Computed values

At the DFT-PBE level, monoclinic Sr$_6$Ru$_2$ZnO$_{12}$ (C2/m, #12) shows an a of 16.65 angstrom, a b of 5.543 angstrom, a c-axis lattice parameter of 6.977 angstrom, a D$_{calc}$ of 5.539 g/cm³, an avg. NN distance r$_{NN}$ of 2.120 angstrom and a β (conventional cell) of 113.4 degrees.

According to DFT-PBE, CdGeN2 (P21/c) (on the lattice of ZnGeN2) has a theoretical min. direct gap of 1.184 eV.

According to DFT-PBEsol, a sheet of PtPI (biaxially strained in plane by +2%) (remark: doubtful) has an EA of 3.86 eV.

According to DFT-PBEsol, rhombohedral ScAlO$_3$ (R3c, #161) (-2.4% uniaxial deformation along [0001]) has a ΔE vs. the undeformed cell of 4.063 meV per atom and a tension-positive uniaxial stress of -5.162 GPa.

At the PBE+D3(BJ) level, S3 Se1 V1 W1 (P3m1, trigonal) shows a magnetization M of 0.13 μB per atom.

According to r2SCAN+rVV10, cubic K$_2$SnBr$_6$ (remark: doubtful: it includes the strain energy of another functional's geometry) has a heat of formation of -1.53 eV/atom. Experiment gives K2SnBr6 (P21/c) a formation enthalpy of -1214 kJ/mol, or -1.398 eV per atom (at 298 K, by solution calorimetry).

At the DFT (LDA) level, tetragonal K$_2$PbSnBr$_6$ (P4/m, #83) (at 4 gigapascals) shows an a of 7.436 angstrom, a c-axis lattice parameter of 5.570 angstrom, a D$_{calc}$ of 4.763 g/cm³, an avg. NN distance r$_{NN}$ of 2.870 angstrom and a mean bond length between the K site and its 8 nearest neighbours of 3.482 angstrom.

According to GFN1-xTB (tight binding), trigonal Ti$_2$VCN$_2$ (P-3m1, #164) (+0.8% uniaxial deformation along [0001]) has a V/N of 8.9 Å³ per atom.

According to LDA (VWN), hexagonal Zr$_3$O (P6$_3$22, #182) (remark: doubtful: the average over energy may be far from the value at the Fermi level itself, and can even change the other way) has a D(E) averaged from about 0.2 eV below to about 0.2 eV above E$_F$ of 0.713 states/eV per atom.

According to r2SCAN+rVV10, L21 TaRu$_2$Al (at the lattice parameters of MoRu$_2$Al) has a compression modulus of 307 GPa.

At the PET-MAD-S 1.6 (machine-learned potential) level, monoclinic ordered Ga$_{0.5}$Al$_{0.5}$As (Cm, #8) ((100) in-plane biaxial strain of -0.8%) shows a V/N of 22.6 Å³ per atom.

According to MACE-MPA-0+D3(BJ) (machine-learned potential), rutile TiO2 (P42/mnm) has a V/N of 10.5 Å³ per atom. When it is measured, the volume is 10.38 Å³/atom (diffraction).

According to LAK, MnSe2 (Pnma) has a D(E) averaged from about 0.4 eV below to about 0.4 eV above E$_F$ of 0.310 states/eV per atom and a largest atomic spin magnetic moment of 3.101 Bohr magnetons. In experiments on MnSe2 (cubic, Pa-3), the ordered moment is 5 μB (for Mn, 4.2 K).

At the DFT-PBE level, TiMoN2O2 (C2/m) (-0.5% biaxial strain in the (010) plane) (remark: doubtful) shows a reciprocal of the direction-averaged inverse hole effective mass of 1.886 mₑ.

According to PET-MAD-S 1.6 (machine-learned potential), cubic TlCl (Pm-3m, #221) has a longitudinal wave velocity of the polycrystalline aggregate of 2.384 km/s, an aggregate shear-wave velocity V$_S$ of 1.239 km/s and a Debye characteristic temperature from elastic data of 135.5 K. Measurements on TlCl (Pm-3m) find a longitudinal speed of sound of 2.271 km/s (CsCl type, 298 K, Hill average from single-crystal constants, ultrasonic pulse), a transverse speed of sound of 1.159 km/s (CsCl type, 298 K, Hill average from single-crystal constants, ultrasonic pulse) and a Debye temperature of 141 K (from elastic constants, ultrasonic elastic constants at 150-300 K).

At the DFT-PBE level, NbTaN2 (P-6m2) (remark: doubtful) shows a D(E) averaged from about 0.2 eV below to about 0.2 eV above E$_F$ of 0.064 states/eV per atom.